Calculated properties

fcc Ru(001) surface, 5.6 Å thin film
functional: DFT-LDA
specific surface energy: 3.7 J m-2

wurtzite AsIn
functional: HSE03
calculated minimum vertical band gap: 0.347 eV
lab value: AsIn (wurtzite, P63mc): band gap = 0.48 eV (nanostructure, 10 K, polarized photocurrent spectroscopy)

SrPbCl4, (11-20) film, about 8 Å thick ({110} on the underlying cubic axes), with Hg for the outermost Pb
functional: DFT-LDA
calculated Eg: 2.4 eV

BiSbSeTe2 (Pm), sheet, 1 layer
functional: PBE+D3(BJ)
calculated minimum vertical band gap: 1.032 eV